Computed values

[PBEsol] Mg2TiRh4In (space group P4/mmm): c44 = 91.72 GPa, Hill-averaged Poisson ratio = 0.289, speed of sound (longitudinal, polycrystalline) = 5.627 km/s, polycrystalline transverse sound velocity = 3.063 km/s, elastic Debye temperature θD = 414.1 K
[LDA] cubic BaFeO3, (111) biaxial strain, ε = +1.2%: mean atomic volume = 11.6 Å³ per atom [experiment: unstrained BaFeO3 (R3m): volume 13.08 Å³/atom (293 K, diffraction)]
[PBEsol] HfO2 (space group Pa-3): max. Γ phonon freq. (computed cell) = 685.9 cm⁻¹
[HSEsol] tetragonal Mg5SeTe4 (space group I-4m2, tetragonal), (001) biaxial strain, ε = -2%: computed Eg = 2.91 eV